DFT results

When BAs [P6̄m2, No. 187] is calculated with LDA, the calculated band gap is 0.43 eV. Experimentally, BAs (cubic (zinc blende), F-43m) has a band gap of 1.82 eV (single crystal, 300 K, UV-visible absorption).

When HgSnCO [R3m] (+3.6% shear strain between [1-100] and [0001]) is calculated with MACE-MPA-0 (machine-learned potential), the elastic strain energy is 2.163 meV atom⁻¹ and the shear component of the stress tensor is 1.120 GPa.